Simulation summary

CaCu3Zn2 [#65] (wavelength: 800, thickness: 10) was studied in PBEsol, where its least plasma energy over polarisations equals 6.23 eV, its ratio of the second-greatest to the greatest of the three principal plasma energies equals 0.80, its reflectance at 800 nm equals 88 %, its plasmonic quality −ε1/ε2 at 800 nm equals 2.51, its lightness L* equals 89 and its redness a* equals 0.00.
Within r2SCAN+U+rVV10, corundum-type chromia is found to have a largest atomic moment of 2.38 μB, a magnetisation of 0.00 T and a lead of parallel spins over the best other order of -49 meV per magnetic atom. Measurements on Cr2O3 (R-3c) find an ordered moment of 2.8 μB (corundum, for Cr, neutron diffraction).
Hf2TiGeO8 [I-4] was studied in r2SCAN+rVV10, where its volume equals 10.4 Å³ per atom.
Within r2SCAN with independent particles and HSE06's gap, at long wavelengths, KVMoO6 [#9] (gap: HSE06, wavelength: 589, thickness: 500) is found to have a long-wave refractive index by independent particles of 2.16 and a long-wave birefringence by independent particles of 0.191.
SrHfZrSnO6 [#146] was studied in the Bethe-Salpeter equation (on r2SCAN's bands), where its binding energy of the lowest singlet exciton by the Bethe-Salpeter equation equals 0.414 eV, its height of the first bright exciton above the lowest singlet equals 0.000 meV, its total oscillator strength of the first bright exciton equals 0.67 per nm³, its best-polarised oscillator strength of the first bright exciton equals 1.0 per nm³ and its height of the lowest singlet exciton above the lowest triplet equals 317.6 meV.
TlSmS2 [R-3m] (carriers: both) was studied in PBEsol, with HSE06's band energies, where its electron mobility from full matrix elements, along the best axis equals 14 cm²/(V s), its electron mobility in the basal plane, where the crystal is tetragonal, trigonal or hexagonal equals 14 cm²/(V s), its electron mobility along c, where the crystal is tetragonal, trigonal or hexagonal equals 7 cm²/(V s), its weighted electron mobility, the mobility times the density-of-states mass to the power 3/2 equals 63 cm²/(V s), its momentum relaxation time of electrons equals 9 fs and its size of the Seebeck coefficient with 10¹⁸ electrons per cm³, by that model equals 630 μV/K.
RbF2 [#139] was studied in r2SCAN+rVV10, where its energy of formation equals -2.05 eV per atom.
Within r2SCAN, leiteite (zinc metaarsenite) is found to have a net moment of 0.00 μB per atom.
Within r2SCAN+D4, tetragonal scheelite bismuth vanadate is found to have an energy of formation of -2.17 eV per atom.
NaSbBr2F2 [#2] was studied in GLLB-SC, where its calculated excess of the least direct gap over the band gap in GLLB-SC equals 0.05 eV.
Within r2SCAN, MgCuGe [#216] is found to have a least plasma energy over polarisations of 7.10 eV, a share of sunlight that a flat surface absorbs of 30 %, a plasmonic quality −ε1/ε2 at 800 nm of 3.99, a reflectance at 800 nm of 89 %, a transmittance of daylight through a film 10 nm thick of 82 % and a contrast of the reflectance between polarisations at 800 nm of 0 points.
Within Boltzmann equation in r2SCAN+rVV10, V2O5 [C2/m] (temperature: 300) is found to have a mean lattice thermal conductivity at 300 K by the Boltzmann equation in r2SCAN of 4.39 W/(m K). In the lab, V2O5 (Pmmn) shows a thermal conductivity of 4.4 W/(m K) (298 K).
PbI2 [Pnma] was studied in r2SCAN+rVV10 (remark: without LO-TO splitting), where its top optical phonon equals 105 cm⁻¹. In the lab, PbI2 (layered hexagonal, P-3m1) shows a highest zone-centre phonon of 94.1 cm⁻¹ (film, 300 K, Raman).
RuAsTe [#14] was studied in r2SCAN, where its volume equals 19.9 Å³ per atom.
Within HSE06, scheelite-type YAsO4 [I41/a] is found to have an energy of formation of -2.48 eV per atom.
Within r2SCAN+rVV10, RbSn2F5 [#8] is found to have a calculated Kane energy of the transition across the least direct gap of 1.76 eV.
BaIn2 [Imma] was studied in r2SCAN, where its net moment equals 0.00 μB per atom.
W5Si3 [I4/mcm] was studied in r2SCAN, from the Fermi surface, where its mean plasma frequency equals 3.63 eV.
Within r2SCAN, Y2Ti3WO12 [#14] is found to have a volume of 11.4 Å³ per atom.
CsAu(OH)2 [P1] was studied in HSE06, where its calculated band gap equals 4.80 eV.
NaInTe2 [#140] was studied in r2SCAN, where its energy of formation equals -0.75 eV per atom.
Ca2SnAsBr5 [#156] was studied in r2SCAN+rVV10, averaged at 300 K, where its mean hole mass equals 0.77 mₑ.
Within r2SCAN, Li2CaTe2 [#164] is found to have a net moment of 0.00 μB per atom.
Within r2SCAN+rVV10, Cs2SnGeBr6 [Amm2] is found to have a density of 4.24 g/cm³, an energy above competing phases of 22 meV/atom and a cohesive energy of 3.09 eV/atom.
LiNiB [Cmcm] was studied in r2SCAN, where its calculated band gap equals 0.00 eV.
titanium oxyfluoride [#123] was studied in r2SCAN, where its net moment equals 0.00 μB per atom.
Within r2SCAN, LiNb2Pd2 [#139] is found to have a volume of 15.3 Å³ per atom.
Within PBEsol, harmonic, Ra3Ba [#194] is found to have a lowest optical phonon at Γ (negative if imaginary) by PBEsol of 24 cm⁻¹, a highest phonon at Γ without the LO shift by PBEsol of 66 cm⁻¹, a lowest phonon among the waves that double the cell (negative if imaginary) by PBEsol of 19 cm⁻¹, a most imaginary phonon (negative, or 0 if there is none) by PBEsol of 0 cm⁻¹, a top of the phonon spectrum by PBEsol of 68 cm⁻¹ and a mean phonon frequency by PBEsol of 44 cm⁻¹.
Within r2SCAN, LiCoAs [#62] is found to have a density of 5.76 g/cm³, an energy above competing phases of 13 meV/atom, a cohesive energy of 3.51 eV/atom and a states at Fermi level of 0.51 per eV per atom.
Within r2SCAN+rVV10, NaSc4Se5 [#166] is found to have an energy of formation of -1.84 eV per atom.
Within r2SCAN+D4, Bi3CdO5I [#2] is found to have a net moment of 0.00 μB per atom.
CaHfN2 [#129] (treated as non-magnetic) was studied in r2SCAN, where its energy of formation equals -1.62 eV per atom.